First-principles data

Calculations on GaBrI2 (space group C2/m) (at 4.5 GPa) with LDA (remark: without LO-TO splitting) yield an ω_max(Γ) of 297 1/cm.

With PET-OMat-S (machine-learned potential), we obtain for tetragonal LaGe2TaO8 (space group I-4m2, no. 119) (remark: without LO-TO splitting) an ω_max(Γ) of 839 1/cm.

With PBEsol, we obtain for SrAg2PbCl6 (space group R-3) (-1.5% uniaxial strain along [1-100]) (remark: without LO-TO splitting) an ω_max(Γ) of 228 1/cm.

With PET-MAD-S 1.6 (machine-learned potential), we obtain for SnGe3Si6 (space group I-4m2) (-3% uniaxial strain along [110], other dimensions held) (remark: without LO-TO splitting) an ω_max(Γ) of 494 1/cm.

When PbS (Fm-3m) is measured, the highest zone-centre phonon is 65.04 cm⁻¹ (300 K, zone-centre TO phonon). With PBEsol, we obtain for monoclinic lead sulphide (space group P21/m, no. 11) (remark: without LO-TO splitting) an ω_max(Γ) of 251 1/cm.

Calculations on trigonal Ga2InYN4 (space group P3m1, no. 156) with PBEsol (remark: without LO-TO splitting) yield an ω_max(Γ) of 660 1/cm.

With PBEsol, we obtain for tetragonal Y2Lu3Mg (space group P4/mmm, no. 123) (using the MgLa3Y2 cell parameters) (remark: without LO-TO splitting) an ω_max(Γ) of 166 1/cm.

With MEAM (force field), we obtain for tetragonal PtV (space group P4/mmm, no. 123) (biaxial ε∥ = +1%, (001) plane) (remark: without LO-TO splitting) an ω_max(Γ) of 498 1/cm.

Calculations on trigonal MoHfSe2Te2 (space group P-3m1, no. 164) with rVV10 (remark: without LO-TO splitting) yield an ω_max(Γ) of 239 1/cm.

With EAM (force field), we obtain for gamma′-Co3Ta (biaxial ε∥ = +0.75%, (001) plane) (remark: without LO-TO splitting) an ω_max(Γ) of 284 1/cm.

Calculations on Mg3Y6Cu2Ni (space group Cmmm) (-0.5% biaxial strain in the (010) plane) with PET-OMat-S (machine-learned potential) (remark: without LO-TO splitting) yield an ω_max(Γ) of 232 1/cm.

With HSE06, we obtain for tetragonal ZnLiSbO4 (space group I-4, no. 82) (remark: without LO-TO splitting) an ω_max(Γ) of 759 1/cm.

With PBEsol, we obtain for trigonal AlB3P2As2 (space group P3m1, no. 156) (biaxial ε∥ = -1%, (0001) plane) (remark: without LO-TO splitting) an ω_max(Γ) of 730 1/cm.

Calculations on IrPdO4 (space group Cmmm) with PBEsol (remark: without LO-TO splitting) yield an ω_max(Γ) of 720 1/cm.

With GAM, we obtain for tetragonal silicon monoarsenide (space group I4mm, no. 107) (using the GeAs cell parameters) (remark: without LO-TO splitting) an ω_max(Γ) of 306 1/cm.

Calculations on monoclinic K4HClBr2 (space group P2/m, no. 10) (biaxial ε∥ = +1.5%, (001) plane) with r²SCAN (remark: without LO-TO splitting) yield an ω_max(Γ) of 476 1/cm.

Calculations on CdZn7Te8 (space group P3m1) with PET-MAD-S 1.6+D3(BJ) (machine-learned potential) (remark: without LO-TO splitting) yield an ω_max(Γ) of 209 1/cm.

Calculations on hexagonal AlHfZr6 (space group P-6m2, no. 187) (using the Ti6HfAl cell parameters) with MACE-MPA-0 (machine-learned potential) (remark: without LO-TO splitting) yield an ω_max(Γ) of 356 1/cm.

With PBEsol, we obtain for trigonal ordered Cd0.75Mg0.25S0.75Te0.25 (space group P3m1, no. 156) (remark: without LO-TO splitting) an ω_max(Γ) of 343 1/cm.

Calculations on K3VO4 (space group I-42m) (+2% biaxial strain in the (001) plane, other dimensions held) with PBEsol (remark: without LO-TO splitting) yield an ω_max(Γ) of 804 1/cm.

With EAM (force field), we obtain for trigonal Cu8Pt3Ni (space group P-3m1, no. 164) (remark: without LO-TO splitting) an ω_max(Γ) of 272 1/cm.

Experimentally, ZnS (F-43m) has a highest zone-centre phonon of 276.9 cm⁻¹ (inelastic neutron scattering at room temperature). Calculations on trigonal zinc(II) sulfide (space group P3m1, no. 156) with Stillinger-Weber (force field) (remark: without LO-TO splitting) yield an ω_max(Γ) of 473 1/cm.

Calculations on trigonal BiHgCsF6 (space group P312, no. 149) with r²SCAN (remark: without LO-TO splitting) yield an ω_max(Γ) of 415 1/cm.

Calculations on NaHf2N3 (space group P-3m1) (+0.5% biaxial strain in the (0001) plane) with HSE06 (remark: without LO-TO splitting) yield an ω_max(Γ) of 652 1/cm.